Calculated properties

We ran r2SCAN+D4 on SmBiTe₃ (R3m) and found that its shear modulus is 17 GPa and its E-modulus is 43 GPa. When Ni₃Sn₇ (Im-3m) is calculated with r2SCAN, the ρ(300 K) is 63.4 uOhm cm. When Tb3GaO6 (Cmc21) is calculated with r2SCAN (remark: 4f moments left out), the magnetic moment per atom is 0.00 μ_B/atom. We ran r2SCAN+rVV10 on β-gallium(II) selenide and found that its E_form is -0.67 eV atom⁻¹. Experimentally, GaSe (P-6m2) has a formation enthalpy of -159 kJ/mol (298 K). When Zn₂VN₃ (Cmc2₁) is calculated with an optimally tuned hybrid with spin-orbit coupling, the calculated bandgap energy is 2.17 eV. As measured, Zn2VN3 (alloy, P63mc) has a band gap of 2.15 eV (film, optical transmittance edge). We ran r2SCAN on the (001) surface plane of SrRh₂Ge₂ (I4/mmm) and found that its work function φ is 1.61 eV. When Ho₂Mn₂O₇ (Fd-3m) is calculated with r2SCAN+U, the density ρ is 7.61 g/cm³ and the formation energy ΔEcp relative to the most competing phases is -49 meV atom⁻¹. When KNb₅Te₈ (C2/m) is calculated with r2SCAN+rVV10, for the best-conducting or the mean polarisation (remark: above a zero of ε1 at 0.50 eV that is too damped to count), the lowest plasmon energy (best-conducting or mean polarization) is 17.50 eV.